Task: estimate the optB88-vdW result for lead bromofluoride (P4/nmm).
Answer: elastic stiffness constant C33 43.9 GPa, elastic stiffness constant C44 19.6 GPa and elastic stiffness constant C66 29.2 GPa

Task: estimate the r²SCAN0 result for ferric oxychloride (Pmmn).
Answer: elastic stiffness constant C33 14.7 GPa, elastic stiffness constant C44 5.4 GPa and elastic stiffness constant C66 63.6 GPa

Task: estimate the PBE+D3 result for CuMnO2 (C2/m).
Answer: elastic stiffness constant C33 360 GPa, elastic stiffness constant C44 28.3 GPa and elastic stiffness constant C66 38.3 GPa

Experiment gives Mn3Al2Si3O12 (Ia-3d) a C44 of 95.2 GPa (spessartite, garnet, single crystal, 298 K, 95 mol% spessartite).
Task: estimate the PBE+D3 result for Mn3Al2Si3O12 (Ia-3d) (remark: D3 may have made this false).
Answer: elastic stiffness constant C33 284 GPa, elastic stiffness constant C44 82.2 GPa and elastic stiffness constant C66 82.2 GPa

Experiment gives Hf (P63/mmc) a C33 of 196.9 GPa (α, hcp, single crystal, 298 K, adiabatic), a C44 of 55.7 GPa (single crystal, 300 K) and a C66 of 57.2 GPa (hcp, single crystal, 73 K, contains 4.1 mass% Zr).
Task: estimate the revTPSS result for hcp hafnium (P63/mmc).
Answer: elastic stiffness constant C33 212 GPa, elastic stiffness constant C44 55.2 GPa and elastic stiffness constant C66 59.7 GPa

Task: estimate the B3LYP result for calcium magnesium orthosilicate olivine.
Answer: elastic stiffness constant C33 224 GPa, elastic stiffness constant C44 58.9 GPa and elastic stiffness constant C66 52.2 GPa

Experiment gives CrB2 (P6/mmm) a C33 of 343.3 GPa (single crystal, 300 K, rectangular parallelepiped resonance), a C44 of 143.1 GPa (single crystal, 300 K, rectangular parallelepiped resonance) and a C66 of 233.2 GPa (single crystal, 300 K, rectangular parallelepiped resonance).
Q: What does r²SCANh give for AlB2-type CrB2 (P6/mmm)?
A: The elastic stiffness constant C33 is 387 GPa, the elastic stiffness constant C44 is 142 GPa and the elastic stiffness constant C66 is 269 GPa.

Task: estimate the OFR2 result for Nb2CAs MAX phase (P63/mmc).
Answer: elastic stiffness constant C33 371 GPa, elastic stiffness constant C44 173 GPa and elastic stiffness constant C66 112 GPa